Calculated properties

CdCu₂S₂Se₂Si (space group C2, no. 5), Cd-site Hg, site fraction 1/4 / PBEsol / theoretical widest gap near the Fermi level: 0.479 eV / theoretical gap between filled and empty levels: 0.479 eV
Ca₂O₈Ti₃ (space group C2/m, no. 12) / r2SCAN / theoretical widest gap near the Fermi level: 3.237 eV / theoretical gap between filled and empty levels: 3.237 eV
NaBrF2 (space group P63/mmc) / HSE06 / theoretical widest gap near the Fermi level: 3.107 eV / theoretical gap between filled and empty levels: 3.107 eV
InKTe₂ (space group I4/mcm, no. 140), neutral Te-on-In antisite, 32-site supercell / HSE12 (remark: doubtful) / theoretical widest gap near the Fermi level: 0.503 eV / theoretical gap between filled and empty levels: 0.503 eV
orthorhombic CuGeO3 (space group Pmma), Al substituting for Cu, 1 in 8 / r2SCAN+D3(BJ) (remark: not the ground state) / theoretical widest gap near the Fermi level: 0.890 eV / theoretical gap between filled and empty levels: 0.000 eV [lab value: undoped CuGeO3 (Pmma): optical gap = 3.5 eV (roughly, at an unstated temperature, from the absorption edge)]
Cd₃HgS₂Te₂ (space group Amm2, no. 38), Hg-site Sb, site fraction 1/4 / HSE06 / theoretical widest gap near the Fermi level: 1.289 eV / theoretical gap between filled and empty levels: 0.000 eV
Br₂ClIn (space group P1, no. 1), Cl-site Se (site 2 of 2), site fraction 1/8 / rVV10 / theoretical widest gap near the Fermi level: 1.381 eV / theoretical gap between filled and empty levels: 0.460 eV
karrooite (MgTi2O5) (space group Cmcm), Zn substituting for Ti, 1 in 12 / r2SCAN / theoretical widest gap near the Fermi level: 2.173 eV / theoretical gap between filled and empty levels: 0.291 eV [lab value: undoped MgTi2O5 (pseudobrookite, Cmcm): band gap = 3.4 eV]
SrPdF4 (space group I4/mcm), K substituting for Sr, 1 in 4 / r2SCAN+rVV10 / theoretical widest gap near the Fermi level: 1.602 eV / theoretical gap between filled and empty levels: 0.000 eV
Be₃SeTe₅Zn₃ (space group P3m1, no. 156) / HSE06 / theoretical widest gap near the Fermi level: 1.936 eV / theoretical gap between filled and empty levels: 1.936 eV
Al₆As₆GaSb (space group Cm, no. 8), neutral H interstitial, 42-site supercell / HSE06 / theoretical widest gap near the Fermi level: 1.706 eV / theoretical gap between filled and empty levels: 0.000 eV
In3Ga2As2Sb3 (space group Imm2), neutral As vacancy (next to 4 Ga), 30-atom cell / HSE06 / theoretical widest gap near the Fermi level: 0.510 eV / theoretical gap between filled and empty levels: 0.000 eV
BiO₅SrV (space group P1̄, no. 2), neutral vacancy on the O sublattice (site 4 of 5), 32-site supercell / DD-PBE0 / theoretical widest gap near the Fermi level: 3.786 eV / theoretical gap between filled and empty levels: 3.786 eV
stannite Cu₂HgSnTe₄, Sn-site Ru, site fraction 1/4 / HSE06 / theoretical widest gap near the Fermi level: 0.465 eV / theoretical gap between filled and empty levels: 0.465 eV / net spin moment of the cell: 0.000 μB / largest spin moment on one atom: 0.007 μB
rhombohedral potassium niobate, Nb-site Sn, site fraction 1/7 / SOGGA / theoretical widest gap near the Fermi level: 2.233 eV / theoretical gap between filled and empty levels: 0.000 eV
ordered Sc₀.₇₅In₀.₂₅N (space group Cmmm, no. 65), Sc-site Y (site 3 of 3), site fraction 1/12 / HSEsol / theoretical widest gap near the Fermi level: 1.738 eV / theoretical gap between filled and empty levels: 1.738 eV
monoclinic Ba₂BiO₆Ta, Ba-site Sr, site fraction 1/8 / PBEsol / theoretical widest gap near the Fermi level: 2.398 eV / theoretical gap between filled and empty levels: 2.398 eV [lab value: Ba2BiO6Ta (R-3): band gap = 3.2 eV (film, 40 nm, optical absorption)]
α-copper(II) orthovanadate, Cu-site Ag (5-fold site), site fraction 1/6 / HSE06 (remark: doubtful) / theoretical widest gap near the Fermi level: 1.941 eV [lab value: undoped Cu3V2O8 (P-1): band gap = 2.18 eV (powder, diffuse reflectance)]
lithium sodium carbonate (NaLiCO₃) (space group P6̄2m, no. 189) / rev-vdW-DF2 / theoretical widest gap near the Fermi level: 4.260 eV / theoretical gap between filled and empty levels: 4.260 eV
ordered Sn₀.₅Ge₀.₅Te (space group Pm, no. 6), neutral Ge-on-Sn antisite (site 2 of 2), 32-site supercell / HSE06 / theoretical widest gap near the Fermi level: 0.452 eV / theoretical gap between filled and empty levels: 0.452 eV
paratellurite (tellurium dioxide), Te-site Y, site fraction 1/8 / PBEsol / theoretical widest gap near the Fermi level: 2.561 eV / theoretical gap between filled and empty levels: 0.000 eV [lab value: undoped TeO2 (α, P41212): optical gap = 3.75 eV]
BGe₁₀Sn (space group P1, no. 1), dopants on mutually distant sites / HSE06 / theoretical widest gap near the Fermi level: 0.518 eV / theoretical gap between filled and empty levels: 0.000 eV
CdK₂O₂ (space group Pbcn, no. 60), K-site Cs, site fraction 1/16 / r2SCAN / theoretical widest gap near the Fermi level: 1.831 eV / theoretical gap between filled and empty levels: 1.831 eV
corundum-type gallium oxide / DD-RSH-CAM / theoretical widest gap near the Fermi level: 6.126 eV / theoretical gap between filled and empty levels: 6.126 eV [lab value: band gap = 5.1 eV (α, corundum)]
CdO₄Sn₃ (space group P2₁/m, no. 11), neutral Cd-on-Sn antisite (site 2 of 3), 32-site supercell / HSE06 / theoretical widest gap near the Fermi level: 0.894 eV / theoretical gap between filled and empty levels: 0.894 eV
scheelite-type lutetium orthovanadate, Lu-site Ta, site fraction 1/4 / HSEsol (remark: doubtful) / theoretical widest gap near the Fermi level: 1.907 eV [lab value: undoped LuVO4 (I41/amd): band gap = 3.8 eV (single crystal)]
Ga₃N₂P (space group R3, no. 146) / HSE06 / theoretical widest gap near the Fermi level: 1.068 eV / theoretical gap between filled and empty levels: 1.068 eV
Cd₃MgSe₃Te (space group P3m1, no. 156), Se-site As (site 3 of 3), site fraction 1/12 / HSE06 / theoretical widest gap near the Fermi level: 1.399 eV / theoretical gap between filled and empty levels: 0.000 eV
tetragonal silicon disulfide (space group I4̄2d, no. 122), Si-site W, site fraction 1/8 / HSE06 / theoretical widest gap near the Fermi level: 1.655 eV / theoretical gap between filled and empty levels: 1.112 eV
LiScPdGe (space group F-43m), Lu substituting for Sc, 12.5% Lu / CAM-B3LYP (remark: doubtful: differences from other cells or methods may come from unequal k-meshes, smearings or other settings) / theoretical widest gap near the Fermi level: 2.854 eV / theoretical gap between filled and empty levels: 2.854 eV
Sr3GeO (space group Pnma), Cl substituting for O, 1 in 8 / PBEsol / theoretical widest gap near the Fermi level: 0.566 eV / theoretical gap between filled and empty levels: 0.000 eV
titanium orthosilicate (TiSiO₄) (space group F4̄3m, no. 216), Ti-site Nb, site fraction 1/4 / LAK / theoretical widest gap near the Fermi level: 4.453 eV / theoretical gap between filled and empty levels: 0.000 eV